Calculated properties

At the r2SCAN level, B2 FeCo (Pm-3m, #221) shows a volume of 11 Å³/atom. Experiment gives FeCo (Pm-3m) a volume of 11.66 Å³/atom (diffraction).
According to r2SCAN, Ti2Ge2SbTe (P4mm, #99) has a volume of 19 Å³/atom.
According to r2SCAN, tricalcium magnesium disilicate (P21/c, #14) has a volume of 12 Å³/atom. When Ca3MgSi2O8 (P21/c) is measured, the volume is 11.68 Å³/atom (diffraction).
According to PBEsol, RbBa2Si2Cl (Cmmm, #65) has a volume of 33 Å³/atom.
According to r2SCAN, Li6SrRh2 (P6/mmm, #191) has a volume of 18 Å³/atom.
According to r2SCAN, beryllium silicon nitride (Pmc21, #26) has a volume of 8 Å³/atom. When BeSiN2 (Pna21) is measured, the volume is 8.36 Å³/atom (diffraction).
According to r2SCAN, cesium arsenate (I-42m, #121) has a volume of 24 Å³/atom. When Cs3AsO4 (Pnma) is measured, the volume is 23.30 Å³/atom (diffraction).
At the HSE06 level, cubic lithium bismuthide shows a volume of 18 Å³/atom.